DFT results

DFT (PBEsol) gives AuBiF₄ [Cmmm, orthorhombic] a theoretical density of 6.886 g/cm3, a mean nearest-neighbour distance of 2.281 Å, a cell parameter a of 7.341 Å, a b-axis lattice constant of 8.524 Å, a c of 3.714 Å and an average Au-site bond length (6 nearest neighbors) of 2.525 Å. DFT-LDA gives Pb2ZnS2Se [Cm] a theoretical density of 7.112 g/cm3, a mean nearest-neighbour distance of 2.482 Å, a cell parameter a of 16.67 Å, a b-axis lattice constant of 4.056 Å, a c of 4.387 Å and an angle between the a and c axes of the conventional cell of 101.4 degrees. DFT (PBE) gives O₂W [P2₁/c, monoclinic] a theoretical density of 11.65 g/cm3, a mean nearest-neighbour distance of 2.044 Å, a cell parameter a of 4.854 Å, a b-axis lattice constant of 4.566 Å, a c of 5.761 Å and an angle between the a and c axes of the conventional cell of 105.5 degrees. In the lab, it shows a density of 10.82 g/cm³ (δ, theoretical (X-ray) density) and a = 5.557, b = 4.899 Å (single crystal, 104 K, synchrotron single-crystal X-ray diffraction, on the paper's own axes). rVV10 gives As₂B₃GaN₂ [Pmm2, orthorhombic] a theoretical density of 3.954 g/cm3, a mean nearest-neighbour distance of 1.644 Å, a cell parameter a of 3.177 Å, a b-axis lattice constant of 6.695 Å, a c of 5.528 Å and an As-site bond distance averaged over the first neighbor shell of 1.984 Å. DFT (PBEsol) predicts that rock-salt CZr has a theoretical density of 6.725 g/cm3, a mean nearest-neighbour distance of 2.336 Å, a cell parameter a of 4.672 Å and an average C-site bond length (6 nearest neighbors) of 2.336 Å. When it is measured, the density is 6.56 g/cm³ (cubic, theoretical density) and a = 4.698 Å (face-centred cubic). DFT (PBE) gives B2 CsH a theoretical density of 3.871 g/cm3, a mean nearest-neighbour distance of 3.342 Å, a cell parameter a of 3.858 Å and an average H-site bond length (8 nearest neighbors) of 3.342 Å. Experiment gives it a = 3.82 Å (powder, 100 K). Experiment gives CsH (B1, Fm-3m) a density of 3.4 g/cm³. DFT (PBE) predicts that Co₃Cr [R3̄m, rhombohedral] has a theoretical density of 8.695 g/cm3, a mean nearest-neighbour distance of 2.485 Å, a cell parameter a of 2.489 Å, a c of 24.44 Å and an average Co-site bond length (12 nearest neighbors) of 2.489 Å. DFT (PBE) predicts that KLiNb2O6 [R3] has a theoretical density of 4.169 g/cm3, a mean nearest-neighbour distance of 1.984 Å, a cell parameter a of 5.643 Å, a c of 14.21 Å and an average K-site bond length (6 nearest neighbors) of 2.770 Å. PBE+D3(BJ) gives CdS [P6̄m2, hexagonal] a theoretical density of 5.820 g/cm3, a mean nearest-neighbour distance of 2.750 Å, a cell parameter a of 3.729 Å, a c of 3.422 Å and a shortest interatomic distance involving Cd of 2.750 Å. Experimentally, CdS (hexagonal, P63mc) has a density of 4.83 g/cm³ (293 K). DFT (PBE) gives CuSO4 [Pmn21] a theoretical density of 3.354 g/cm3, a mean nearest-neighbour distance of 1.579 Å, a cell parameter a of 5.258 Å, a b-axis lattice constant of 6.105 Å, a c of 4.922 Å and an average Cu-site bond length (6 nearest neighbors) of 2.168 Å. Measurements on CuSO4 (chalcocyanite, Pnma) find a density of 3.902 g/cm³ (synthetic, from X-ray cell). DFT (PBEsol) predicts that NaOSY [Pmm2, orthorhombic] has a theoretical density of 2.967 g/cm3, a mean nearest-neighbour distance of 2.329 Å, a cell parameter a of 3.809 Å, a b-axis lattice constant of 4.246 Å, a c of 5.535 Å and an average Na-site bond length (4 nearest neighbors) of 2.556 Å. DFT (PBEsol) gives CsCuCl3 [C2221] a theoretical density of 3.905 g/cm3, a mean nearest-neighbour distance of 2.486 Å, a cell parameter a of 7.234 Å, a b-axis lattice constant of 12.00 Å, a c of 11.86 Å and a Cl-site bond distance averaged over the first neighbor shell of 2.275 Å. DFT (PBEsol) gives OSr [P6₃/mmc, hexagonal] (initial structure: wurtzite) a theoretical density of 4.332 g/cm3, a mean nearest-neighbour distance of 2.446 Å, a cell parameter a of 4.237 Å, a c of 5.110 Å and a shortest interatomic distance involving Sr of 2.446 Å. In the lab, OSr (Fm-3m) shows a density of 4.9 g/cm³. DFT (PBEsol) gives ordered In₀.₅Ga₀.₅Sb [P3m1, trigonal] a theoretical density of 5.628 g/cm3, a mean nearest-neighbour distance of 2.698 Å, a cell parameter a of 4.453 Å, a c of 7.357 Å and an average Sb-site bond length (4 nearest neighbors) of 2.739 Å. DFT (PBEsol) gives Nd2S3 [P-3m1] a theoretical density of 5.412 g/cm3, a mean nearest-neighbour distance of 2.766 Å, a cell parameter a of 4.454 Å, a c of 6.870 Å and a S-site bond distance averaged over the first neighbor shell of 2.861 Å. In experiments on Nd2S3 (orthorhombic, Pnma), the density is 5.52 g/cm³. DFT (PBEsol) predicts that Hf₃InN₄ [Pm3̄m, cubic] has a theoretical density of 12.37 g/cm3, a mean nearest-neighbour distance of 2.280 Å, a cell parameter a of 4.560 Å and an average In-site bond length (6 nearest neighbors) of 2.280 Å. DFT (PBEsol) gives WPtO4 [Cmmm] a theoretical density of 10.87 g/cm3, a mean nearest-neighbour distance of 1.966 Å, a cell parameter a of 6.588 Å, a b-axis lattice constant of 6.805 Å, a c of 3.018 Å and an average W-site bond length (6 nearest neighbors) of 1.976 Å. PBE+D3(BJ) predicts that GaSb₃Se₂Te₄ [Pm, monoclinic] has a theoretical density of 6.470 g/cm3, a mean nearest-neighbour distance of 2.821 Å, a cell parameter a of 7.138 Å, a b-axis lattice constant of 4.097 Å, a c of 9.897 Å and an angle between the a and c axes of the conventional cell of 102.0 degrees. DFT (PBEsol) predicts that hexagonal AlO₃Y [P6₃/mmc, hexagonal] has a theoretical density of 4.665 g/cm3, a mean nearest-neighbour distance of 1.931 Å, a cell parameter a of 3.444 Å, a c of 11.36 Å and an average Al-site bond length (5 nearest neighbors) of 1.916 Å. Measurements on AlO3Y (P63/mmc) find a = 3.68, c = 10.52 Å (diffraction). Measurements on AlO3Y (Pnma) find a density of 5.37 g/cm³ (298 K, Ce-activated). DFT (PBEsol) gives GaN₂Y [R3̄m, rhombohedral] a theoretical density of 6.564 g/cm3, a mean nearest-neighbour distance of 2.249 Å, a cell parameter a of 3.277 Å, a c of 15.23 Å and an average Ga-site bond length (6 nearest neighbors) of 2.218 Å. DFT (PBEsol) gives ordered Mg₀.₅Cd₁.₅SnO₃ [P3m1, trigonal] a theoretical density of 5.874 g/cm3, a mean nearest-neighbour distance of 2.163 Å, a cell parameter a of 3.536 Å, a c of 18.14 Å and an average Sn-site bond length (4 nearest neighbors) of 2.296 Å. DFT (PBEsol) gives rock-salt AgCl [Fm3̄m, cubic] (ε_[110] = +1.5%, uniaxial) a theoretical density of 5.891 g/cm3, a mean nearest-neighbour distance of 2.715 Å, a d_min(Cl–first shell) of 2.715 Å, a maximum distance from Cl to its first-shell neighbors of 2.728 Å and a mean transverse strain ε_trans of -0.686 %. Experimentally, unstrained AgCl (Fm-3m) has a density of 5.569 g/cm³ (295 K). DFT (PBE) predicts that O₆PbSnTi₂ [R32, rhombohedral] has a theoretical density of 6.947 g/cm3, a mean nearest-neighbour distance of 2.109 Å, a cell parameter a of 5.601 Å, a c of 13.66 Å and an average Sn-site bond length (3 nearest neighbors) of 2.575 Å. DFT (PBE) gives Ge3SiO8 [P2/m] a theoretical density of 5.556 g/cm3, a mean nearest-neighbour distance of 1.854 Å, a cell parameter a of 4.420 Å, a b-axis lattice constant of 2.852 Å, a c of 8.866 Å and an angle between the a and c axes of the conventional cell of 90.40 degrees. DFT (PBEsol) gives ordered Ta₀.₅Nb₀.₅TiSi₄ [Amm2, orthorhombic] a theoretical density of 5.774 g/cm3, a mean nearest-neighbour distance of 2.501 Å, a cell parameter a of 7.152 Å, a b-axis lattice constant of 3.524 Å, a c of 13.56 Å and an average Ta-site bond length (10 nearest neighbors) of 2.695 Å. DFT (PBE) gives ordered MgS₀.₂₅Se₀.₂₅Te₀.₅ [R3m, rhombohedral] a theoretical density of 3.268 g/cm3, a mean nearest-neighbour distance of 2.618 Å, a cell parameter a of 4.356 Å, a c of 42.99 Å and an average Mg-site bond length (4 nearest neighbors) of 2.679 Å. r2SCAN meta-GGA predicts that GeO₆Si₂ [C222, orthorhombic] (external pressure of 20 GPa) has a theoretical density of 4.168 g/cm3, a mean nearest-neighbour distance of 1.612 Å, a d_min(Si–first shell) of 1.579 Å, a maximum distance from Si to its first-shell neighbors of 1.609 Å and a relative volume change of -31.49 %. DFT (PBEsol) predicts that Ag₂GdSi₂ [I4/mmm, tetragonal] has a theoretical density of 7.905 g/cm3, a mean nearest-neighbour distance of 2.564 Å, a cell parameter a of 4.123 Å, a c of 10.61 Å and an average Gd-site bond length (16 nearest neighbors) of 3.245 Å. In the lab, it shows a = 4.151, c = 10.709 Å (diffraction). PBE+D3(BJ) predicts that In2SbBr [Cm] has a theoretical density of 5.443 g/cm3, a mean nearest-neighbour distance of 2.847 Å, a cell parameter a of 16.28 Å, a b-axis lattice constant of 4.622 Å, a c of 10.73 Å and an angle between the a and c axes of the conventional cell of 102.0 degrees. DFT (PBEsol) gives Hf₂NbSi₄Zr [Pmmm, orthorhombic] a theoretical density of 8.098 g/cm3, a mean nearest-neighbour distance of 2.671 Å, a cell parameter a of 3.778 Å, a b-axis lattice constant of 4.675 Å, a c of 7.588 Å and an average Zr-site bond length (4 nearest neighbors) of 2.673 Å. DFT (PBEsol) gives InO₂W [R3̄m, rhombohedral] a theoretical density of 10.46 g/cm3, a mean nearest-neighbour distance of 2.296 Å, a cell parameter a of 2.852 Å, a c of 22.36 Å and an average W-site bond length (6 nearest neighbors) of 2.111 Å. DFT (PBE) predicts that Al₂Y [Fd3̄m, cubic] has a theoretical density of 3.885 g/cm3, a mean nearest-neighbour distance of 2.945 Å, a cell parameter a of 7.876 Å and an average Y-site bond length (16 nearest neighbors) of 3.301 Å. Measurements on Al2Y (Fd-3m) find a density of 3.933 g/cm³ (X-ray density) and a = 7.86 Å (MgCu2 type (C15)).